RbCo$_2$O$_3$(TeO$_3$) (space group R3, No. 146) / r2SCAN+rVV10 / volume: 15.0 Å³ per atom
caesium metaphosphate (space group C222$_1$, No. 20) / r²SCAN / volume: 19.3 Å³ per atom
Fe$_3$OCl$_6$ (space group Amm2, No. 38) / r2SCAN+U+rVV10 / formation energy: -1.13 eV per atom
Cs$_2$(N$_3$)Br (space group P4/mbm, No. 127) / G0W0 with the Bethe-Salpeter equation (from r2SCAN) / calculated optical gap by G0W0 and the Bethe-Salpeter equation: 4.56 eV / energy of the lowest direct exciton by G0W0 and the Bethe-Salpeter equation: 4.56 eV / calculated binding energy of the exciton that the optical gap counts: 2.32 eV
CaZr$_3$Co$_2$Si$_4$ (space group Cm, No. 8) / r²SCAN (remark: the magnetic order is undecided) / net magnetic moment: 0.00 μB per atom
CaCu2O3 (space group Pmmn) / r²SCAN / volume: 12.2 Å³ per atom
CaMg$_2$TeO$_6$ (space group P$\bar{1}$, No. 2) / r²SCAN / net magnetic moment: 0.00 μB per atom
CaPdF$_6$ (space group R$\bar{3}$, No. 148) / HSE06 / volume: 15.8 Å³ per atom [lab value: volume 14.18 Å³/atom (diffraction)]
K3NaS2 (space group P42/mcm) / HSEsol / calculated band gap: 3.22 eV
YPt4Ga (space group P6/mmm) / r²SCAN / formation energy: -0.85 eV per atom
TlMo3Te3 (space group P63/m) / r2SCAN+rVV10 / density: 8.04 g/cm³ / energy above competing phases: -87 meV/atom / cohesive energy: 4.32 eV/atom
boron monosulfide (space group R$\bar{3}$m, No. 166) / HSE06 / calculated least direct gap: 4.01 eV